DFT results

Cs4SnS4 [P-43m], +3.6% (001) biaxial strain by PET-OMat-S (machine-learned potential) → volume 42.3 Å³/atom
MoRe3 [P-6m2] by MACE-MPA-0 (machine-learned potential) → volume 15.4 Å³/atom
SnGeO4 [Pmn21] by CHGNet 0.3.0 (machine-learned potential) → volume 11.2 Å³/atom
In2BAl2N5 [R3m] by rVV10 → volume 12.0 Å³/atom
Pb2GeSn [P3m1], external pressure of 2 GPa by DFT (LDA) → volume 32.5 Å³/atom
FeNbTe4 [P2/m] by rev-vdW-DF2 → volume 25.5 Å³/atom
α-cesium tin iodide [Pm-3m] by SevenNet-l3i5 (machine-learned potential) → volume 49.7 Å³/atom; vs lab value: CsSnI3 (Pnma): volume = 43.59 Å³/atom (300 K, diffraction)
Sr2NbSnO6 [P4/mmm] by PET-OMat-S (machine-learned potential) → volume 14.0 Å³/atom
α-lithium nitride, uniaxial strain ε = -0.5% along [0001] by BLYP → volume 11.1 Å³/atom; vs lab value: unstrained Li3N (P6/mmm): volume = 11.36 Å³/atom (diffraction)
Nd3FeCo8Cd6 [Cmmm] by DFT-PBE → volume 17.9 Å³/atom
aluminum tantalate (AlTaO4) [P2/c] by DFT-PBEsol → volume 10.0 Å³/atom; vs lab value: AlTaO4 (C2/m): volume = 11.73 Å³/atom (diffraction)
GaAl5N6 [Cm] by PET-MAD-S 1.6 (machine-learned potential) → volume 10.6 Å³/atom